First-principles data

tetragonal YOF, sheared by +1.5% between the [110] and [001] axes by DFT-LDA => calculated min. direct gap 5.359 eV; vs experimental value: unstrained YOF (R-3m): band gap = 7.2 eV (powder)
tetragonal PbCu₂MgTe₄ [I-42m] by r2SCAN+rVV10 => mean density of states in a window of roughly ±0.2 eV centred on EF 0.183 states/eV per atom